DFT results

GaAlN2 (space group R3m), -1% uniaxial strain along [1-100] / HSE06@PBE / computed band gap 4.0 eV
GaN$_{2}$Y (space group P3m1), -3% biaxial strain in (0001), no Poisson relaxation / DFT-PBE / computed band gap 1.0 eV
Pd$_{2}$V (space group Immm), constrained to the TaPd$_{2}$ lattice / DFT-r2SCAN / computed band gap 0.0 eV
half-Heusler NiSbSc, (001) in-plane biaxial strain of +0.75% / GW (G0W0 from PBE) / computed band gap 0.6 eV [expt.: unstrained NiSbSc (F-43m): band gap = 0.38 eV (Arrhenius fit of resistivity)]
AlBN$_{2}$ (space group P$\bar{4}$m2) / GW (G0W0 from PBE) / computed band gap 4.5 eV
zinc-blende ZnS (space group F-43m), -0.8% biaxial strain in the (001) plane / GW (G0W0 from PBE) / computed band gap 3.4 eV [expt.: unstrained ZnS (sphalerite, F-43m): band gap = 3.6 eV (at Γ)]
AlAsInP (space group P3m1), (0001) in-plane biaxial strain of +0.75% / PBE+D3(BJ) / computed band gap 1.1 eV
chalcopyrite-type LiN$_{2}$P, at 10 gigapascals / PBEsol+D3 / computed band gap 3.5 eV
AuGa$_{2}$ (space group Fm$\bar{3}$m), (001) in-plane biaxial strain of +3% / DFT-PBE / computed band gap 0.0 eV [expt.: unstrained AuGa2 (CaF2 type, Fm-3m): band gap = 0 eV (a metal, no gap)]
AsCaNa (space group P4/nmm) / HSE06@PBE / computed band gap 1.7 eV
N$_{3}$SSc$_{4}$ (space group Pm$\bar{3}$m) / DFT-PBE / computed band gap 0.0 eV
2H-tin disulfide (space group P$\bar{3}$m1), (0001) in-plane biaxial strain of +1.5% / HSE06@PBE (remark: doubtful: the cell may not be fully relaxed) / computed band gap 1.9 eV [expt.: unstrained SnS2 (CdI2 type, P-3m1): band gap = 2.21 eV (indirect, optical absorption)]